HSE predicts that Nb$_{W}$ (next to 12 V and 2 W) in V$_{13}$W$_{3}$ [Amm2] (substitution level 1/6) (remark: doubtful: it includes the strain energy of another functional's geometry) has a substitution energy of 0.49 eV.
TASK gives a (110) thin film of Ta$_{4}$Rh (~10 Å slab cut parallel to the {310} planes of the cubic parent structure) a density of states within about 0.2 eV of the Fermi level of 1.011 states/eV per atom.
N12 gives TiNb$_{4}$ (110) [C2/m] (t$_{film}$ = 13.0 Å) a work function of 3.74 eV.
TM gives inverse Heusler Fe$_{2}$CoGe a density of states within about 0.4 eV of the Fermi level of 0.543 states/eV per atom, a spin polarisation near the Fermi level of 15.36 % and a largest spin moment on one atom of 2.647 μB.
GW (G0W0@r²SCAN) predicts that Ag$_{4}$TiSe$_{4}$ [I-42m] has a theoretical widest gap near the Fermi level of 1.673 eV and a theoretical gap between filled and empty levels of 1.673 eV.
r²SCAN predicts that Mo substituting for Hf (14-fold site) in Hf6CoP2 [P31m] (1 in 18) has a density of states within about 0.4 eV of the Fermi level of 0.628 states/eV per atom.
MACE-MPA-0 (machine-learned potential) gives Fe$_{8}$Au [C2/m] a volume of 12.7 Å³ per atom.
SCAN+rVV10 predicts that neutral Va$_{O}$ (site 2 of 2) in AgSbO$_{3}$ [C2/m] (relative to the pure elements, supercell of 30 atoms) (remark: doubtful: it includes the strain energy of another functional's geometry) has a defect formation energy of 3.47 eV.
GGA-PBEsol predicts that neutral Va$_{Si}$ in Ni$_{5}$Si$_{3}$ [P6$_{3}$/mcm] (32-atom supercell, Ni-rich conditions) has a defect formation energy of 0.43 eV.
LDA gives Ir$_{Ga}$ in V$_{2}$GaC MAX phase (substitution level 1/8) a density of states within about 0.4 eV of the Fermi level of 0.572 states/eV per atom.
GGA-PBEsol predicts that Ga substituting for Al in Sc2ZnAl2 [P4/mbm] (1 in 16) has a substitution energy of -0.44 eV.
HSE predicts that S$_{As}$ in rock-salt InAs [Fm-3m] (substitution level 1/16) (remark: doubtful) has a density of states within about 0.4 eV of the Fermi level of 0.436 states/eV per atom.
HSEsol predicts that KSmF$_{4}$ (001) [Pnma] (t$_{film}$ = 15.3 Å) has an electron affinity of 2.41 eV.
LDA+SOC predicts that ScFe$_{6}$Ge$_{6}$ (10-11) [P6/mmm] (t$_{film}$ = 3.8 Å) (remark: not the ground state) has a work function of 4.74 eV.
GGA-PBEsol predicts that a (100) thin film of ScCoC$_{2}$ (t ≈ 12 Å, outermost Co atoms replaced with Fe) has a work function of 4.01 eV.
SevenNet-0 (machine-learned potential) predicts that Au3Cu [Pm-3m] has a volume of 16.6 Å³ per atom. Experiment gives it a volume of 15.58 Å³/atom (diffraction).
AM05 gives a (10-10) thin film of LiLaAg$_{2}$P$_{2}$ (film thickness ~15 Å, plane indexed on the ordered lattice, Cu replacing the outermost Ag atoms) an ionization potential of 3.11 eV.
optB88-vdW predicts that neutral Va$_{Sr}$ (13-fold site) in Sr$_{6}$AgIn [C2/m] (relative to the pure elements, supercell of 32 atoms) (remark: doubtful: it includes the strain energy of another functional's geometry) has a defect formation energy of 1.59 eV.
WC gives Bi$_{4}$Se$_{4}$I$_{3}$Cl [Pm] (remark: doubtful: it includes the strain energy of another functional's geometry) an energy of mixing from BiSeI and BiSeCl in the Pnma structure of 10.35 meV/atom.
SevenNet-0 (machine-learned potential) predicts that InGaB$_{2}$As$_{4}$ [P1] has a shear modulus (Hill average) of 25.08 GPa, a Young's modulus (Hill average) of 67.70 GPa, a Poisson's ratio (Hill average) of 0.350, a Vickers hardness (empirical estimate) of 3.787 GPa, a longitudinal speed of sound in a polycrystal of 4.443 km/s and a transverse speed of sound in a polycrystal of 2.135 km/s.
Stillinger-Weber (force field) predicts that ordered Hg$_{0.75}$Zn$_{0.25}$S [Cm] has a volume of 23.7 Å³ per atom.
SG4 predicts that a 2D sheet of ScOCl [Pmmn] (1 layer thick) has an electron affinity of 3.90 eV.
HSE12s predicts that YHfCu$_{4}$ (101) [P4/mmm] (t$_{film}$ = 9.3 Å) has a density of states within about 0.2 eV of the Fermi level of 0.584 states/eV per atom.
GGA-PBEsol predicts that B$_{4}$PAsSb$_{2}$ (11-20) [R3m] (t$_{film}$ = 8.7 Å) has a surface energy of 1.33 J/m².